[HSE12s] orthorhombic YGe3 in Cmcm, (100) biaxial strain, ε = -1%: theoretical band gap = 0.00 eV
[M08-HX] orthorhombic BaSrHfS4 in Cmmm, (001) biaxial strain, ε = -0.5%: theoretical band gap = 3.92 eV
[HISS] Na2I3BrF2 in I4mm: theoretical band gap = 2.50 eV
[HSE06] trigonal BaNiO2 in P3_121, keeping the BaZnO2 lattice: theoretical band gap = 2.65 eV
[GGA-PBEsol] Na2ZrSeO6 in R-3, +1% biaxial strain in the (0001) plane: theoretical band gap = 1.65 eV
[OFR2] rhombohedral HfTa2SiC3 in R3m: theoretical band gap = 0.00 eV
[LDA] trigonal CuGaOSe in P3m1, at a pressure of 10 GPa: theoretical band gap = 0.00 eV
[r²SCAN] rhombohedral Pd3AuSn6 in R-3m: theoretical band gap = 0.00 eV
[GGA-PBEsol] orthorhombic W2Mo in Cmcm: theoretical band gap = 0.00 eV
[HSE06] cubic iron monoaluminide in Pm-3m, sheared by +1.5% between the [001] and [110] axes: theoretical band gap = 0.00 eV [lab value: unstrained FeAl (Pm-3m): band gap 0 eV (metallic, no gap)]
[sX-LDA] orthorhombic Si2CP4 in Aea2, sheared by +3.6% between the [010] and [100] axes: theoretical band gap = 0.20 eV
[rev-vdW-DF2] monoclinic C2As2F12N2Te4 in P2_1/c: theoretical band gap = 1.56 eV
[SCAN+rVV10] tetragonal Mg2GeSiP4 in I-4: theoretical band gap = 1.69 eV
[HSE06] orthorhombic YPb2 in Cmcm: theoretical band gap = 0.00 eV
[HSE06] orthorhombic Ag3PSe4 in Pmn2_1, (001) biaxial strain, ε = -1.5% (remark: doubtful: this method may have relaxed the cell to another structure than the given one): theoretical band gap = 1.36 eV
[GGA-PBEsol] cubic PtCuGaIn in F-43m: theoretical band gap = 0.00 eV
[GGA-PBEsol] tetragonal MnOs4Co2Pd in I4/mmm: theoretical band gap = 0.00 eV
[vdW-DF2] monoclinic Ti2Mo2Se3Te5 in Cm, at a pressure of 8 GPa: theoretical band gap = 0.00 eV
[HSE06] Ag5Cu3 in I4mm, -3% uniaxial strain along [100], other dimensions held: theoretical band gap = 0.00 eV
[GGA-PBEsol] AlSiSb in P-3m1: theoretical band gap = 0.00 eV
[vdW-DF2] orthorhombic Ti2FeIr2PdZnGa in I2_12_12_1, ε_[100] = +2.4%, uniaxial: theoretical band gap = 0.00 eV
[optPBE-vdW] hexagonal Ba2AuCuP2 in P-6m2, at a pressure of 6 GPa: theoretical band gap = 0.00 eV
[HSE06] monoclinic ZnHgAs2P2 in C2, C2-type order, 83% pairs of dissimilar atoms (remark: doubtful): theoretical band gap = 0.52 eV
[GGA-PBEsol] ZrPtNi3Pd in Cc: theoretical band gap = 0.00 eV
[HSEsol] hexagonal GePBr in P6_3mc: theoretical band gap = 0.83 eV
[TPSS] rhombohedral CsReCl6 in R-3m, at a pressure of 3 GPa: theoretical band gap = 0.00 eV
[AM05] tetragonal CaIn2Sb in P4/mmm, at a pressure of 1.5 GPa: theoretical band gap = 0.00 eV
[MS2] tetragonal CsNaVF2Br4 in I-4m2: theoretical band gap = 1.59 eV
[GGA-PBEsol] orthorhombic MoCr2C in Cmcm, ε_[100] = -1.5%, uniaxial: theoretical band gap = 0.00 eV
[r2SCAN+D3(BJ)] triclinic C9H6AuClN3PS3 in P-1: theoretical band gap = 3.23 eV
[GGA-PBEsol] Cd3MgS2Te2 in Pmm2, +1.6% biaxial strain in the (100) plane: theoretical band gap = 0.67 eV
[HSE06] tetragonal Sc3HfAg4 in I4/mmm, I4/mmm-type order, 50% pairs of dissimilar atoms: theoretical band gap = 0.00 eV